Simulation summary

Q: What does PET-OMat-S (machine-learned potential) give for RuCoNi2PtAl5 (space group #38)?
A: The average volume per atom is 12.8 Å³/atom.

Q: What does PET-OMAD-S (machine-learned potential) give for WO3 (space group #166)?
A: The average volume per atom is 13.8 Å³/atom.
In the lab, WO3 (P21/c) shows a volume of 13.22 Å³/atom (diffraction).

Q: What does SevenNet-l3i5 (machine-learned potential) give for ordered PbS0.5Se0.5 (space group #129)?
A: The average volume per atom is 28.6 Å³/atom.

Q: What does PBE give for La4N2Se3 (space group #58)?
A: The average volume per atom is 26.3 Å³/atom.

Q: What does PBEsol give for HfZrSi2S2 (space group #99)?
A: The average volume per atom is 16.4 Å³/atom.

Q: What does PET-OMat-S (machine-learned potential) give for ZnSiPAs (space group #160)?
A: The average volume per atom is 21.1 Å³/atom.

Task: estimate the LDA result for ordered CdTe0.75S0.25 (space group #215).
Answer: average volume per atom 30.7 Å³/atom

Q: What does PBE give for Fe3Co (space group #65)?
A: The average volume per atom is 11.5 Å³/atom.

Q: What does LDA give for rock-salt InTe?
A: The average volume per atom is 28.7 Å³/atom.
Experimentally, it has a volume of 29.22 Å³/atom (diffraction).

Task: estimate the PBE result for HfSnSe3S (space group #1).
Answer: average volume per atom 23.7 Å³/atom

Q: What does r2SCAN+D4 give for cubic SrSi2?
A: The average volume per atom is 23.1 Å³/atom.
When it is measured, the volume is 23.26 Å³/atom (diffraction).

Q: What does PET-MAD-S 1.6 (machine-learned potential) give for ordered GaAs0.2Sb0.8 (space group #119)?
A: The average volume per atom is 27.6 Å³/atom.

Q: What does LDA give for ordered Mg0.5Zn0.5O (space group #65)?
A: The average volume per atom is 12.1 Å³/atom.

Q: What does LDA give for CsPbBrCl2 perovskite (space group #123)?
A: The average volume per atom is 35.5 Å³/atom.

Q: What does MACE-MPA-0 (machine-learned potential) give for ordered Sn0.25Si0.75 (space group #156)?
A: The average volume per atom is 24.0 Å³/atom.

Task: estimate the PBEsol result for Ag.
Answer: average volume per atom 16.6 Å³/atom
When Ag (Fm-3m) is measured, the volume is 16.87 Å³/atom (diffraction).

Task: estimate the PET-OMAD-S (machine-learned potential) result for SnGeSeTe (space group #160).
Answer: average volume per atom 26.4 Å³/atom

Task: estimate the LDA result for NaCl-type CsBr.
Answer: average volume per atom 43.3 Å³/atom

Q: What does PBEsol give for Th3B2C3 (space group #10)?
A: The average volume per atom is 15.4 Å³/atom.

Q: What does PBE+D3(BJ) give for VSnSe4 (space group #10)?
A: The average volume per atom is 22.4 Å³/atom.

Q: What does PET-OMAD-S (machine-learned potential) give for InN?
A: The average volume per atom is 15.5 Å³/atom.
Measurements on InN (P63mc) find a volume of 15.39 Å³/atom (diffraction).

Q: What does AM05 give for LiBiO3 (space group R-3c)?
A: The average volume per atom is 12.1 Å³/atom.

Q: What does PET-OMat-S (machine-learned potential) give for TiV3Al2C2 (space group P3m1)?
A: The average volume per atom is 12.5 Å³/atom.

Q: What does PBE give for CaAl2Si2 (space group #164)?
A: The average volume per atom is 21.2 Å³/atom.
Experiment gives it a volume of 21.11 Å³/atom (diffraction).